U3Sb4 (space group I-43d) by HSE06 → largest atomic spin magnetic moment 2.518 Bohr magnetons; vs observed: ordered moment 2.36 μB (Th3P4 type, for U, U5-6 sites, net moment along [001])
EuFCl (space group P4/nmm), [001] axis strained uniaxially by +2% by r2SCAN → largest atomic spin magnetic moment 6.598 Bohr magnetons, total energy per atom referenced to zero strain 1.005 meV atom⁻¹, uniaxial tensile stress (negative in compression) 1.000 GPa
SrCaFeN2 (space group C2/m), [100] axis strained uniaxially by -1.5% by AK13 → largest atomic spin magnetic moment 3.048 Bohr magnetons
MoWAl6 (space group C2/m) by PBEsol → largest atomic spin magnetic moment 0.362 Bohr magnetons, spin polarization near the Fermi level -0.02 %
CoOF (space group P4_12_12), lattice parameters set to TiOF values by HSEsol → largest atomic spin magnetic moment 3.110 Bohr magnetons
O'3-NaNiO2 (space group C2/m), under biaxial strain of -1.5% in the (001) plane by r²SCAN+rVV10 → largest atomic spin magnetic moment 0.836 Bohr magnetons; vs observed: unstrained NaNiO2 (monoclinic Jahn-Teller distorted layered structure, C2/m): ordered moment 1 μB (powder, for Ni, neutron diffraction)
Co2Pt2NiAl5 (space group Amm2), [010] axis strained uniaxially by +2.4% by PBEsol (remark: doubtful) → largest atomic spin magnetic moment 0.189 Bohr magnetons
MnRhCl6 (space group C2), spins up-up-down by rev-vdW-DF2 → largest atomic spin magnetic moment 3.649 Bohr magnetons, relative total energy (ferromagnetic start = 0) 0.399 meV per Mn atom
CsVCl3 (space group P6_3/mmc) by HSE06 (remark: doubtful: the run may have ended in a false, metastable or unconverged electronic or spin state) → largest atomic spin magnetic moment 2.092 Bohr magnetons; vs observed: ordered moment 1.9 μB (CsNiCl3 type, single crystal, for V, extrapolated to 0 K)
FePb2TaO6 (space group I4/m) by HSE06 (remark: not the ground state) → largest atomic spin magnetic moment 4.241 Bohr magnetons; vs observed: FePb2TaO6 (alloy, R3m): ordered moment 3.08 μB (for Fe, 10 K, neutron powder diffraction)
C8H28F6N2O4V2 (space group P-1), at 2 gigapascals by r²SCAN+rVV10 → largest atomic spin magnetic moment 1.033 Bohr magnetons
RbPrO2 (space group R-3m) by PBEsol+U+SOC → largest atomic spin magnetic moment 1.864 Bohr magnetons, maximum magnitude of the site-projected orbital moment 1.013 Bohr magnetons
Mn3S2Se (space group P6_3mc) by HSE06 → largest atomic spin magnetic moment 4.553 Bohr magnetons
Fe6Ga2N (space group Fm-3m) by PBEsol → largest atomic spin magnetic moment 1.519 Bohr magnetons
CuAgIrBr6 (space group R3), under biaxial strain of +1.2% in the (0001) plane by HSE06+D3(BJ) → largest atomic spin magnetic moment 0.352 Bohr magnetons
CrAsSe (space group Pca2_1), AFM ↑↑↓↓ by r2SCAN → largest atomic spin magnetic moment 3.147 Bohr magnetons, relative energy (ferromagnetic start = 0) 52.67 meV per Cr atom
Mg6MnO8 (space group Fm-3m), +1% uniaxial strain along [001] by PBEsol → largest atomic spin magnetic moment 2.751 Bohr magnetons, E_MCA (positive: easy axis, negative: easy plane) 0.000 meV atom⁻¹, magnetocrystalline anisotropy energy per unit volume (positive values favor an easy axis) 0.000 MJ/m³, total energy per atom referenced to zero strain 0.602 meV atom⁻¹, uniaxial tensile stress (negative in compression) 2.235 GPa
Rb2NaSmCl6 (space group Fm-3m) by PBEsol+SOC → largest atomic spin magnetic moment 4.971 Bohr magnetons, maximum magnitude of the site-projected orbital moment 2.432 Bohr magnetons
MgCr3VS8 (space group R3m) by optB88-vdW → largest atomic spin magnetic moment 2.709 Bohr magnetons
Ba2VO3H (space group Immm), at 3 GPa by r2SCAN (remark: doubtful: the result may have an error that comes from the set-up or the analysis) → largest atomic spin magnetic moment 1.467 Bohr magnetons
MgMnO2 (space group P21/m) by PBEsol → largest atomic spin magnetic moment 4.309 Bohr magnetons
Cs2CrBr6 (space group Fm-3m), +3% uniaxial strain along [110], other dimensions held by HSE06 → largest atomic spin magnetic moment 3.051 Bohr magnetons
KCoNiF6 (space group Imma) by PBE+U → largest atomic spin magnetic moment 3.260 Bohr magnetons
LiBa2Fe2N3 (space group C2/c) by LDA → largest atomic spin magnetic moment 2.303 Bohr magnetons